{"compound": "HfCoNi2Si4", "space_group": "Pm", "system": "+1.6% uniaxial strain along [100]", "method": "SevenNet-l3i5 (machine-learned potential)", "E_strained − E_unstrained [meV per atom]": 1.893, "uniaxial tensile stress (negative in compression) [GPa]": 2.708}
{"compound": "B20 NiSi", "space_group": "P213", "method": "r²SCAN+rVV10", "density of electronic states g(E) within roughly 0.2 eV on either side of the Fermi level [states/eV per atom]": 0.310}
{"compound": "Ni2GeSi", "space_group": "Pmc21", "system": "-1% biaxial strain in the (100) plane", "method": "PET-MAD-S 1.6 (machine-learned potential)", "mean atomic volume [Å^3/atom]": 12.5}
{"compound": "Pb4C3Ge", "space_group": "Amm2", "system": "-2% uniaxial strain along [001]", "method": "PET-OMat-S (machine-learned potential)", "mean atomic volume [Å^3/atom]": 22.5}
{"compound": "ZrHf3Si4", "space_group": "Pmm2", "method": "MACE-MPA-0 (machine-learned potential)", "mean atomic volume [Å^3/atom]": 17.9}
{"compound": "Cd2Zn8S8TeSe", "space_group": "Pm", "system": "-0.75% uniaxial strain along [100]", "method": "DFT-PBEsol", "longest S bond length in the first coordination shell [Å]": 2.518, "average lateral strain [%]": 0.223}
{"compound": "HfMoN2", "space_group": "P-6m2", "method": "DFT-PBE", "density [g/cc]": 11.38, "mean nearest-neighbour (NN) spacing [Å]": 2.211, "lattice parameter along the a axis [Å]": 2.958, "c-axis lattice parameter [Å]": 5.823, "⟨d⟩ from the Mo site to its 6 NNs [Å]": 2.176}
{"compound": "In2GaPAs2", "space_group": "Imm2", "system": "+1.5% biaxial strain in the (100) plane, other dimensions held", "method": "MACE-MPA-0 (machine-learned potential)", "min. optical phonon freq. at Γ (imag. as negative) [1/cm]": 58.55}
{"compound": "ZrSi3O8", "space_group": "Pmmm", "method": "DFT-PBEsol", "mean atomic volume [Å^3/atom]": 9.2}
{"compound": "La2Co3Cu3", "space_group": "Pmmm", "system": "-1.2% biaxial strain in the (001) plane", "method": "DFT (LDA)", "remark": "doubtful", "density of electronic states g(E) within roughly 0.2 eV on either side of the Fermi level [states/eV per atom]": 0.587, "mean in-plane normal stress in the tension-positive convention [GPa]": -2.147}
{"compound": "BaRu2P2", "space_group": "I4/mmm", "method": "DFT-PBEsol", "density of electronic states g(E) within roughly 0.2 eV on either side of the Fermi level [states/eV per atom]": 0.323}
{"compound": "ferroelectric orthorhombic HfO2", "system": "+2.4% biaxial strain in the (010) plane", "method": "PET-OMat-S (machine-learned potential)", "mean atomic volume [Å^3/atom]": 11.6, "measured": "unstrained HfO2 (P21/c): volume = 11.53 Å³/atom (diffraction)"}
{"compound": "Fe2CoNi", "space_group": "Pmma", "method": "SevenNet-l3i5 (machine-learned potential)", "min. optical phonon freq. at Γ (imag. as negative) [1/cm]": 49.67}
{"compound": "MgCuZn4O6", "space_group": "P3m1", "system": "at 2 GPa", "method": "DFT-PBE", "mean atomic volume [Å^3/atom]": 12.1}
{"compound": "MnSe", "space_group": "P63/mmc", "system": "+1.5% biaxial strain in the (10-10) plane", "method": "DFT-HSE06", "remark": "doubtful: the step to a band edge, which was taken from another method's bands, may not hold here", "calculated E_gap [eV]": 1.44, "measured": "unstrained MnSe (NaCl type, Fm-3m): band gap = 2.5 eV"}
{"compound": "AuCo2BiO4", "space_group": "C2/m", "method": "PET-OMat-S (machine-learned potential)", "bulk modulus B0 [GPa]": 151}